DFT results

With HSE06 hybrid DFT, we obtain for Sr2CoGe [No. 160] (remark: doubtful) a Fermi velocity averaged over the Fermi surface of 3.770 10⁵ m/s.
Calculations on PdCuSn4 [No. 123] (-0.75% uniaxial strain along [001]) with HSE06 hybrid DFT yield a calculated VBM–CBM gap of 0.00 eV.
Calculations on W3Ni4 [No. 139] with OFR2 yield an average DOS within approximately ±0.2 eV of the Fermi level of 0.931 states/eV per atom.
Calculations on MnAu [No. 123] (on the lattice of MnPd) with DFT (PBEsol) yield an average DOS within approximately ±0.4 eV of the Fermi level of 0.720 states/eV per atom, a maximum spin magnetic moment on a single atom of 3.466 Bohr magnetons and an element-resolved orbital moment for the most magnetic element of 0.018 Bohr magnetons. Experiment gives unstrained MnAu (CsCl type, tetragonally distorted at room temperature, P4/mmm) an ordered moment of 4.6 μB (for Mn, extrapolated to 0 K).
Calculations on Ca4H6BrCl [No. 12] (-3% uniaxial strain along [010]) with r2SCAN meta-GGA yield an atomic volume of 14.4 Å3/atom.
With DSH, we obtain for C10H8ClP3 [P-1] a calculated lowest direct bandgap of 3.830 eV.
With DFT (PBEsol), we obtain for rock-salt YSe (-1.6% uniaxial strain along [001]) a calculated VBM–CBM gap of 0.00 eV. Experiment gives unstrained YSe (Fm-3m) a band gap of 0 eV (a metal, no gap).
With r2SCAN meta-GGA, we obtain for KBaHgSb [No. 215] an atomic volume of 36.5 Å3/atom.
With r2SCAN meta-GGA, we obtain for Li3PO4 [No. 62] (+3% biaxial strain in the (010) plane) (remark: without LO-TO splitting) a highest-frequency Γ mode without LO–TO splitting of 1136 cm^-1. Experiment gives unstrained Li3PO4 (Pnma) a highest zone-centre phonon of 1153 cm⁻¹ (powder, infrared absorption).
With rVV10, we obtain for YPt5 [No. 8] an average DOS within approximately ±0.4 eV of the Fermi level of 0.840 states/eV per atom.
Calculations on CuCoSe2 [No. 115] with optB88-vdW (remark: not the ground state) yield an atomic volume of 19.9 Å3/atom.
With PET-OMAD-S (machine-learned potential), we obtain for Ga3B3P2Sb4 [Cm] a lowest zone-centre optic mode frequency (negative when imaginary) of 65.50 cm^-1.